DFT results

Within DFT-PBEsol, InScO3 (11-20) in P3m1 (10.1 Å thick film) is found to have a surface energy of 1.50 J/m2.

wurtzite cadmium telluride (10-10) (16.2 Å thick film) was studied in PW91, where its VBM depth below vacuum equals 5.36 eV. Experiment gives CdTe (F-43m) an ionisation energy of 5.8 eV.

Within DFT-PBEsol, HfTiN in Pmn21 is found to have a lattice parameter a of 3.118 Å, a unit-cell edge length b of 5.143 Å, a lattice constant c of 5.071 Å, a density ρ of 9.818 g/cm^3, an average nearest-neighbor distance ⟨dNN⟩ of 2.123 Å and a minimum interatomic distance of 2.085 Å.

Se-site Cl (ClSe) (site 2 of 3) in Ga4TeSe3 in P3m1 (x_Cl = 8.33%) was studied in PBE+D3(BJ), where its calculated highest occupied to lowest unoccupied eigenvalue gap equals 0.000 eV and its calculated largest eigenvalue gap in the neighborhood of the Fermi level equals 0.336 eV.

Li2MgSnGe2 (11-20) in R3m (6.8 Å thick film) was studied in DFT-PBE, where its workfunction equals 4.12 eV.

PdAu (11-20) in R-3m (5.6 Å thick film) was studied in DFT-r2SCAN, where its workfunction equals 5.15 eV.

GaAlO3 (11-20) in R3c (9.8 Å thick film) was studied in RPBE (remark: doubtful: it includes the strain energy of another functional's geometry), where its surface energy equals 1.49 J/m2.

Within DFT-PBEsol, HfTiSi2 in P21/m is found to have a minimum interatomic distance of 2.409 Å.

Si6BiGe5 in P1 (middle pair) was studied in DFT-PBEsol, where its lattice parameter a equals 5.283 Å, its unit-cell edge length b equals 7.767 Å, its lattice constant c equals 14.83 Å and its d_min(Bi–Bi) equals 5.295 Å.

Within DFT-PBEsol, N-site P (PN) (next to 6 W) in Ta2W2CN3 in P3m1 (1-in-12 replacement) is found to have a density of states N(E) averaged over approximately EF ± 0.4 eV of 0.228 states/eV per atom.

A neutral interstitial O atom (O(i)) in Al4Hf2C5 in R-3m (supercell size: 33 atoms, reference: pure elements) was studied in SevenNet-l3i5 (machine-learned potential), where its energy of formation equals -0.67 eV.

Within DFT-PBE, a (001) film of PdAg2 (about 9 Å thick ({110} on the underlying cubic axes)) is found to have a workfunction of 4.29 eV.

Within DFT-r2SCAN, a sheet of HfTe2 in P-3m1 (1 layer) is found to have a density of states N(E) averaged over approximately EF ± 0.2 eV of 0.232 states/eV per atom.

Within DFT-r2SCAN, Al substituting for Ge in Li2PbGeS4 in I-42m (1 in 4) is found to have a lattice parameter a of 6.462 Å, a lattice constant c of 8.015 Å, a mean dopant-site bond length (CN = 4) of 2.242 Å and an atomic volume change ΔΩ/Ω0 of 0.117 %.

Within DFT-PBEsol, titanium orthosilicate in I-4m2 is found to have an enthalpy of mixing ΔH_mix from the I41/amd end members TiO2 and SiO2 of 37.86 meV/atom.

In6Se5S in Cm was studied in rev-vdW-DF2 (remark: doubtful: the gap is so narrow that the bands may be inverted), where its hole effective mass (harmonic mean over directions) equals 0.077 m_e.

Within SevenNet-0 (machine-learned potential), Pb4Te3Se in Pmmm is found to have a volume of 34.1 Å³ per atom.

A neutral I vacancy defect (VI) in Li2HgI4 in P-42m (simulation box of 28 atoms) was studied in DFT-PBE, where its calculated largest eigenvalue gap in the neighborhood of the Fermi level equals 1.420 eV and its calculated highest occupied to lowest unoccupied eigenvalue gap equals 0.000 eV.

Zn substituting for Al in AlBNSb in R3m (25% Zn) was studied in DFT-PBEsol (remark: doubtful), where its density of states N(E) averaged over approximately EF ± 0.4 eV equals 0.114 states/eV per atom.

SnSi7 in P3m1 was studied in DFT-PBEsol, where its lattice parameter a equals 3.914 Å and its lattice constant c equals 13.00 Å.

Within DFT-PBEsol, Na2CuF4 in P21/c is found to have a volume of 12.3 Å³ per atom. In the lab, it shows a volume of 12.26 Å³/atom (diffraction).

KHgSb in P-6m2 was studied in DFT-PBE, where its lattice parameter a equals 4.879 Å and its lattice constant c equals 5.397 Å.

Within DFT (LDA), the (010) surface of InGaAlP3 in Imm2 (7.9 Å film) is found to have a VBM depth below vacuum of 5.55 eV.

Ga-site Ge (GeGa) in In2GaP3 in I-4m2 (at a (001) biaxial strain of -1% (ordered structure's axes), site fraction 1/5) was studied in DFT-r2SCAN (remark: doubtful: it includes the strain energy of another functional's geometry), where its substitution energy E_sub equals 1.87 eV.

TiGeSi in Imm2 was studied in DFT-r2SCAN, where its lattice parameter a equals 3.026 Å, its unit-cell edge length b equals 3.475 Å and its lattice constant c equals 8.552 Å.

cubic barium chloride (1 1 1) in Fm-3m (4.3 Å thick film) was studied in DFT-PBE, where its VBM depth below vacuum equals 7.00 eV.

V2SnMoO8 in Immm was studied in PET-OMat-S (machine-learned potential), where its bulk modulus B0 equals 208 GPa.

V3AsP2 in Cmcm was studied in PET-OMat-S (machine-learned potential), where its bulk modulus B0 equals 152 GPa.

Within HSE06@PBE, a (001)-cut slab of magnesium oxide (around 8 Å in thickness) is found to have a conduction band minimum below the vacuum level of 1.34 eV.

CsRbSe (1 0 0) in P4/nmm (11.5 Å thick film) was studied in PW91, where its calculated bandgap energy equals 1.86 eV.

Within PBE+D3(BJ), Se-site Bi (BiSe) (next to 3 W) in WMoSe2S2 in P3m1 (1-in-8 replacement) is found to have a lattice parameter a of 3.219 Å, a lattice constant c of 12.64 Å, a mean dopant-site bond length (CN = 3) of 2.874 Å and an atomic volume change ΔΩ/Ω0 of 1.980 %.

Within r2SCAN+rVV10, the (100) surface of PdNiGaAs in Pmn21 (7.0 Å film) is found to have a workfunction of 4.83 eV.